compound	symmetry	system	lab value	method	remark	result
K3Cl2Br	Immm	-	-	PBE	-	a-axis lattice constant 4.583 angstrom; b 6.507 angstrom; c-axis lattice parameter 13.78 angstrom; calculated density 2.167 g/cm³; nearest-neighbor distance averaged over all atoms 3.200 angstrom
baddeleyite-type NbNO	-	-	volume 10.65 Å³/atom (diffraction)	PET-MAD-S 1.6 (machine-learned potential)	-	cell volume per atom 11 A^3/atom
GaCo2Fe	No. 65	+3% (001) biaxial strain, out-of-plane dimension fixed	-	SevenNet-0 (machine-learned potential)	-	strain energy 22.56 meV/atom; average in-plane stress (tensile positive) 9.801 GPa
rock-salt MgS	Fm-3m	+1.8% shear strain between [001] and [110]	-	GW (G₀W₀@PBE)	-	calculated smallest direct gap 4.899 eV
Ga2ScYN4	No. 10	-	-	PBE	doubtful	CBM effective mass 0.46 m_e
HfZrPb2O6	No. 123	constrained to the Pb2ZrTiO6 lattice	-	PBEsol	-	CBM effective mass 0.25 m_e
SnF4	I4/mmm	+0.8% biaxial strain in the (001) plane	-	HSE06@PBE	-	calculated smallest direct gap 5.665 eV
LiCdH2	P4/mmm	-	-	vdW-DF	-	softest optical mode frequency at q = 0 (negative if unstable) -350.6 cm⁻¹
InScO3	No. 12	-	-	vdW-DF-cx	-	calculated smallest direct gap 2.753 eV
La4Y2O9	C2/m	-0.8% biaxial strain in the (001) plane	-	LDA	-	cell volume per atom 15 A^3/atom
Bi2Te3	No. 166	-	band gap 0.15 eV (rhombohedral tetradymite, spectroscopy)	HSEsol	-	calculated band gap 0.5 eV
ZrCdO3	No. 161	-	-	r2SCAN	-	elastic Debye temperature θD 473.3 K
NiSe	No. 131	+3% strain along [001], no Poisson relaxation	-	LDA	-	Fermi-surface average of vF 1.867 10⁵ m/s
ordered TiTe1.5S0.5	-	2D slab, in-plane εxx = εyy = +3%	-	WC	doubtful	work function 5.2 eV
Cd4ZnAuLi2	No. 160	-	-	PET-OMAD-S (machine-learned potential)	-	softest optical mode frequency at q = 0 (negative if unstable) 39.75 cm⁻¹
layered hexagonal ScN	-	-	-	PBEsol	-	softest optical mode frequency at q = 0 (negative if unstable) 240.8 cm⁻¹
CrO3	Ama2	-3.6% biaxial strain in the (001) plane, other dimensions held	-	PBE+D3(BJ)	-	strain energy 9.934 meV/atom; average in-plane stress (tensile positive) -2.842 GPa
AlSb	No. 216	ε_biax = +1.5% in the (111) plane	-	MACE-MPA-0 (machine-learned potential)	-	strain energy 4.388 meV/atom; average in-plane stress (tensile positive) 1.528 GPa
Mg7CdS6Te2	No. 156	-	-	PBEsol	-	orientationally averaged effective hole mass (harmonic average) 0.454 m_e
β-Ti	-	-	-	vdW-DF-cx	doubtful: the cell is unstable against strain in DFT	C11 104.3 GPa; C12 122.5 GPa; C44 43.47 GPa
SnLa2SrO6	No. 155	-	-	PW91	doubtful	orientationally averaged effective hole mass (harmonic average) 2.926 m_e
GeSi4	C2/m	+3% uniaxial strain along [010], other dimensions held	-	PBE	-	orientationally averaged effective hole mass (harmonic average) 0.188 m_e; strain energy 9.491 meV/atom; stress along the uniaxial loading direction (positive for tension) 4.752 GPa
IrCo3Si8	R-3m	at 7.5 GPa	-	r2SCAN	-	density of states within about 0.4 eV of the Fermi energy 0.291 states/eV per atom
InGaAl2P4	P3m1	P3m1 order with 10% unlike pairs	-	PBEsol	-	calculated density 3.494 g/cm³; nearest-neighbor distance averaged over all atoms 2.384 angstrom; a-axis lattice constant 3.921 angstrom; c-axis lattice parameter 25.87 angstrom